compound	symmetry	theory	volume per atom [Å3/atom]	experimental value
ZrTiN2	R-3m	GGA-PBE	11	-
Zn2TeS	P-4m2	Stillinger-Weber (force field)	24	-
Mg5ZnO6	C2/m	GGA-PBEsol	9	-
Ba3SrSi4N8	Cm	GGA-PBEsol	15	-
Mg6ZnCdS8	P-1	r²SCAN	18	-
BiSbSe3	R3m	PET-OMat-S+D3(BJ) (machine-learned potential)	27	-
FeCu5PtNi	Amm2	r²SCAN	12	-
CdI2-type magnesium dibromide	-	PET-OMat-S+D3(BJ) (machine-learned potential)	26	-
Al4In2WO12	P1	r²SCAN	10	-
NiPtGeSi	Pm	PET-OMat-S (machine-learned potential)	15	-
KNaSe	F-43m	GGA-PBEsol	32	KNaSe (Pnma): volume = 28.00 Å³/atom (diffraction)
Ga3PN2	Cmc2_1	PET-OMat-S (machine-learned potential)	14	-
AgW	Pm-3m	vdW-DF-cx	16	-
InGaSSe	Cm	PET-OMAD-S+D3(BJ) (machine-learned potential)	24	-
CsScBr3	Pm-3m	GGA-PBE	33	-
HfPbSi4N8	P1	SevenNet-l3i5 (machine-learned potential)	11	-
GaAlPSb	P3m1	PET-MAD-S 1.6+D3(BJ) (machine-learned potential)	24	-
Bi2P2Te3	C2/m	AM05	28	-
zinc-blende InP	F-43m	GFN1-xTB (tight binding)	27	volume = 25.41 Å³/atom (diffraction)
GaAl3As4	R3m	DFT-LDA	22	-
CsKAgInBr6	F-43m	DFT-LDA	31	-
Sc3InAlGaN6	Cm	MACE-MPA-0 (machine-learned potential)	11	-
Zn2In2S5	P6_3mc	PBE+D3(BJ)	22	Zn2In2S5 (R3m): volume = 22.00 Å³/atom (diffraction)
GaAl3B2N6	Cm	PET-OMAD-S (machine-learned potential)	10	-
SnSi3C4	P-43m	DFT-LDA	11	-
LaMn2Si2	I4/mmm	PET-OMat-S (machine-learned potential)	17	volume = 17.96 Å³/atom (diffraction)
BeGeAs2	R3m	PET-OMAD-S (machine-learned potential)	20	-
TiMoSi4	F222	r²SCAN	14	-
FeNi2B3	C2/m	PET-OMat-S (machine-learned potential)	8	-
VMnB2	Amm2	GGA-PBEsol	8	-
GaAlSe3	Cc	GGA-PBEsol	24	-
MgZnO2	P4/mmm	revPBE	10	-